Computed values

We ran LDA on Ag1 Au2 Ca1 Zn2 [P-3m1] (remark: doubtful: it includes the strain energy of another functional's geometry) and found that its energy of formation is -0.4 eV per atom.

We ran SevenNet-l3i5 (machine-learned potential) on a (10-10)-oriented surface of Cr1 Nb1 Si1 [P-62m] (11.4 Å thin film) and found that its surface energy is 2.4 J/m².

When a (001)-oriented surface of ordered Sr0.7Ca0.3 [P-1] (10.2 Å thin film) is calculated with HSE06, the work function is 2.7 eV.

When a (100)-oriented surface of Ge1 Se1 [Imm2] (11.3 Å thin film) is calculated with r2SCAN, the ionization potential is 5.3 eV. When Ge1 Se1 (orthorhombic layered, Pnma) is measured, the ionisation energy is 5.12 eV ((100) face, UPS).

When the Ru_Ir defect in rutile-type IrO2 (1 of 8 replaced) is calculated with r2SCAN, the lattice constant a is 4.504 Å, the lattice constant c is 3.170 Å, the mean distance from the doped site to its 6 nearest neighbours is 1.975 Å and the change in volume per atom is -0.394 %.

When the Vac_Ba^{0} defect in Ba1 Ni2 Pt3 [P6/mmm] (36-atom supercell, elemental reference states) is calculated with r2SCAN, the defect formation energy is 4.6 eV.

We ran revTPSS on a (100)-oriented surface of Au1 K1 Te2 [P4/mbm] (12.1 Å thin film) and found that its ionization potential is 5.2 eV.

When a (100)-oriented surface of Mg1 Pd5 Zn2 [I4/mmm] (10.2 Å thin film) is calculated with r²SCAN+D3(BJ)+SOC, the density of states within about 0.2 eV of the Fermi level is 0.205 states/eV per atom.

When Au substituting for Cd in Cd2HgS2Te [I-4m2] (1 in 10) is calculated with PBEsol, the theoretical gap between filled and empty levels is 0.000 eV.

We ran PBEsol on the Pb_Ge defect in Ge1 Sc1 [Pnma] (12.5% Pb-doped) and found that its density of states within about 0.4 eV of the Fermi level is 0.520 states/eV per atom.

We ran LDA on the Vac_B^{0} defect (site 3 of 4) in B4 Ga1 P5 [R3m] (40 atoms/cell) and found that its density of states within about 0.4 eV of the Fermi level is 0.150 states/eV per atom.

When a (111)-oriented surface of Ag3 In8 Zn1 [Pm-3m] (3.8 Å thin film) is calculated with PET-OMat-S (machine-learned potential), the surface energy is 0.4 J/m².

We ran HSE06 on a (100)-oriented surface of P1 S2 Sc4 Si1 [I-4m2] (5.2 Å thin film) (remark: doubtful) and found that its density of states within about 0.2 eV of the Fermi level is 0.345 states/eV per atom.

We ran r²SCAN+SOC on Pt2Ge [P31m] and found that its density of states within about 0.4 eV of the Fermi level is 0.244 states/eV per atom.

When the (100) surface of BaPd2Al [Pmmn] (8.6 Å film) is calculated with PBEsol, the density of states within about 0.2 eV of the Fermi level is 0.468 states/eV per atom.

When a (010)-oriented surface of Mo1 Ta6 W5 [Immm] (6.8 Å thin film) is calculated with PBEsol, the work function is 4.9 eV.

When the Bi_Sn defect in Ir1 Sn2 Zr6 [P-62m] (1 of 6 replaced) is calculated with HSE06, the substitution energy is 0.2 eV.

When a (010)-oriented surface of Si1 V5 [Cmmm] (12.2 Å thin film) is calculated with r2SCAN, the theoretical band gap is 0.0 eV.

When BaSr2InGaSn2 [Imm2] is calculated with MS0 (remark: doubtful: it includes the strain energy of another functional's geometry), the energy of mixing from Ba3InGaSn2 and Sr3InGaSn2 in the Imm2 structure is 9.821 meV/atom.

We ran AM05 on O5 Ru1 W1 [Amm2] and found that its density of states within about 0.4 eV of the Fermi level is 0.252 states/eV per atom.

When the Sb_Ge defect in Ge1 Mg1 O6 Sc2 [R3] (25% Sb-doped) is calculated with GAM, the net spin moment of the cell is 0.999 μB and the largest spin moment on one atom is 0.252 μB.

When the As_O defect (3-fold site) in fergusonite YTaO4 [C2/c] (1 of 16 replaced) is calculated with r2SCAN, the net spin moment of the cell is 1 μB.

When the (110) surface of LaHfRh2 [P4/mmm] (4.6 Å film) is calculated with TM (remark: doubtful: it includes the strain energy of another functional's geometry), the surface energy is 1.4 J/m².

We ran vdW-DF-C09 on the Se_S^{0} defect in Hf3 S2 Se6 Ta1 [P2/m] (36 atoms/cell) and found that its density of states within about 0.4 eV of the Fermi level is 0.311 states/eV per atom.

When Al4 Fe1 Os1 [Pmc2_1] is calculated with r2SCAN, the density is 7.205 g/cm³, the mean distance to the nearest neighbour is 2.530 Å, the lattice constant a is 4.089 Å, the lattice constant b is 7.923 Å, the lattice constant c is 5.036 Å and the mean distance from Fe to its 10 nearest neighbours is 2.597 Å.

When Bi2 Ca1 O6 [P-31m] is calculated with SCAN, the volume is 15 Å³ per atom.

When C2 Hf3 N1 [P-3m1] is calculated with vdW-DF-cx (remark: doubtful: it includes the strain energy of another functional's geometry), the energy of formation is -1.5 eV per atom.

When a 2D form of Pt3 S3 Se7 V2 is calculated with HSEsol, the theoretical widest gap near the Fermi level is 0.879 eV, the theoretical gap between filled and empty levels is 0.879 eV and the largest spin moment on one atom is 1.249 μB.

When the (100) surface of Zr2CoNi [P21/m] (9.8 Å film) is calculated with EAM (force field), the surface energy is 2.0 J/m².

We ran HSE06 on the Mo_Nb defect in Nb2GaC MAX phase [P6_3/mmc] (1 of 16 replaced) and found that its density of states within about 0.4 eV of the Fermi level is 0.312 states/eV per atom.

We ran r2SCAN on a (010)-oriented surface of As5 P1 Sc6 [C2/m] (5.7 Å thin film) and found that its surface energy is 1.5 J/m².

We ran PBEsol on Al1 As3 B1 Ga1 [Cm] and found that its energy of formation is -0.1 eV per atom.